DFT results

orthorhombic SnTiPb2O6 (No. 25), +2.4% biaxial strain parallel to (001) / PBE0 / computed direct band gap: 4.014 eV
tetragonal AlNdGe (No. 109), -1.2% biaxial strain parallel to (001) / LDA / near-Fermi-level density of states (DOS, window half-width ≈ 0.2 eV): 3.975 states/eV per atom / spin polarisation of the electronic states near the Fermi level: 91.17 % / largest local spin magnetic moment μ_spin: 3.070 Bohr magnetons / elastic strain energy: 2.256 meV atom⁻¹ / average in-plane stress (σxx + σyy)/2 (tensile > 0): -1.687 GPa [experimental value: unstrained AlNdGe (noncentrosymmetric tetragonal I4_1md, I41md): ordered moment = 3 μB (single crystal, for Nd, 1.5 K, neutron diffraction refinement)]
rhombohedral Nb2LiRbO6 (No. 146) / MACE-MPA-0 (machine-learned potential) / Hill shear modulus: 18.33 GPa / VRH Young's modulus: 48.20 GPa / elastic stiffness constant C11: 142.1 GPa / elastic stiffness constant C12: 63.74 GPa / elastic stiffness constant C13: 16.80 GPa / elastic stiffness constant C33: 32.47 GPa
tetragonal MoReS6 (No. 123), at a pressure of 4 GPa / GGA-PBEsol (remark: doubtful) / near-Fermi-level density of states (DOS, window half-width ≈ 0.2 eV): 0.788 states/eV per atom